| formula | symmetry | functional | theoretical band-gap energy [eV] | expt. |
|---|---|---|---|---|
| BiI6Li2Y | P21/m, #11 | r2SCAN+D4 | 1.45 | - |
| alpha-N4Si3 | - | r²SCAN | 5.34 | optical gap 5.6 eV (powder, diffuse reflectance edge) |
| cubic perovskite CaCsF3 | - | an optimally tuned hybrid with spin-orbit coupling | 12.02 | - |
| Be2Hf3Ni4Si2 | Immm, #71 | r²SCAN | 0.00 | - |
| BaSr2F6 | P-3m1 | HSE06 | 8.78 | - |
| joséite-B (Bi4STe2) | - | PBE | 0.00 | - |
| AgBr6NaPd | R3, #146 | HSE06 | 1.42 | - |
| chalcopyrite CuGaS2 | I-42d, #122 | DD-RSH-CAM with spin-orbit coupling | 2.80 | band gap 2.33 eV |
| GaSi2P | Pmm2 | HSE06 | 1.41 | - |
| LuO8RbW2 | R-3, #148 | HSE06 | 6.56 | - |
| Ag2RbS4V | I-42m, #121 | HSE06 | 0.57 | - |
| 2H-YCuO2 | P63/mmc | HSE06 | 3.95 | YCuO2 (phase not stated): optical gap 3.5 eV |
| Rb2LiAlF6 | P-3m1 | HSE06 | 9.41 | - |
| rhombohedral ZnIn2S4 | R3m | HSEsol | 1.11 | band gap 2.99 eV (single crystal, 91 K, optical absorption) |
| perovskite GaLuO3 | Pnma, #62 | DD-RSH-CAM with spin-orbit coupling | 6.84 | - |
| Na5O6Re | C2/m, #12 | GW (G0W0@r2SCAN) | 4.56 | - |